compound  symmetry  method  result  lab value
Pt2Mo-type MoNi2  Immm  r2SCAN  wavelength at the reflectance minimum 650 nm; reflectance at the dip 59 %  -
BaLaF6  P-1  r2SCAN shifted to the HSE06 gap  RI at 589 nm (31° from the c axis) 1.61; index of refraction at 50° to the b-axis for a wavelength of 589 nm 1.76; principal refractive index at 589 nm (39° from a) 1.90  -
Ba12Au6Zn  Im-3  r2SCAN  net magnetization 0.032 T; degree of spin polarisation at the Fermi energy 6 %  -
Sn2GeS4  Cm  r2SCAN+rVV10  effective mass of electrons at an angle of 13° to the normal of the ab plane 0.21 m0; effective electron mass in the b direction 0.74 m0; electron effective mass along a direction 13° from [100] 1.4 m0  -
C18H32CdN6O8  C2  r2SCAN+rVV10  bulk-to-shear modulus ratio 2.79; vl 3.61 km/s; transverse speed of sound 1.78 km/s; mean sound speed 2.00 km/s; T_Debye 284 K; κL,min 0.91 W/m-K  -
Cs2CoO3  Cmce  r2SCAN+U  V/N 21.7 Å3/atom  -
OsOF5  Pna21  r2SCAN+rVV10  V/N 13.0 Å3/atom  volume = 13.79 Å³/atom (133 K, diffraction)
C14H12N4O4  P-1  r2SCAN+rVV10  V/N 9.6 Å3/atom  -
Cu2MgGaS4  I-42m  r2SCAN  Mg NQCC (absolute value) 1.75 MHz; highest nuclear quadrupole resonance frequency of magnesium 0.524 MHz; Vzz(Ga) -1.09 ×10²¹ V/m²; η of the EFG at Ga 0.00; Ga NQCC (absolute value) 4.52 MHz; highest nuclear quadrupole resonance frequency of gallium 2.26 MHz  -
C10H9AgF3N3O3S  P-1  r2SCAN+rVV10  band-gap shift per unit pressure -4.8 meV/GPa; calculated ∂Eg/∂(ln V) 0.07 eV; calculated logarithmic volume derivative of the minimum direct bandgap 0.03 eV; bulk modulus B 14.3 GPa  -
Zr5CS5  C2/m  r2SCAN  single-crystal elastic constant C46 1.2 GPa  -
Pu3PN3  R-3  r2SCAN  depth of the other spin channel's band edge below the valence band maximum 0.71 eV; width of the fully spin-polarized energy window above the CBM 0.78 eV  -
YSeS  I4/mmm  r2SCAN  Y–S nearest-neighbor distance 2.77 Å; first-neighbor distance r(Se–Se) 2.81 Å  -
Ca2MgRh4Ga3  P-4m2  r2SCAN  Im ε_inter at ħω = 0.5 eV 86; Im ε_inter at ħω = 0.75 eV 60; Im ε_inter at ħω = 1 eV 37; Im ε_inter at ħω = 1.25 eV 28; Im ε_inter at ħω = 1.5 eV 24; Im ε_inter at ħω = 2 eV 18  -
Y2Pt3AuAl4  P-4m2  r2SCAN  G 30.2 GPa; modulus of elasticity in tension 84.2 GPa; Poisson ratio (ν) 0.39; mass density 9.53 g/cm³; bulk modulus B 130 GPa; universal anisotropy index (5G_V/GR + KV/KR − 6) 0.47  -
Li2Ti2NiPdGa2  P-4m2  r2SCAN  DOS effective mass md* of the conduction band 1.9 m0; effective density of states in the conduction band at room temperature 6.4e+19 per cm³; spacing of the two lowest CBs 0.31 eV; hole effective mass 1.3 m0; density of states effective mass of holes 3.6 m0; effective density of states at the valence band edge at room temperature 1.7e+20 per cm³  -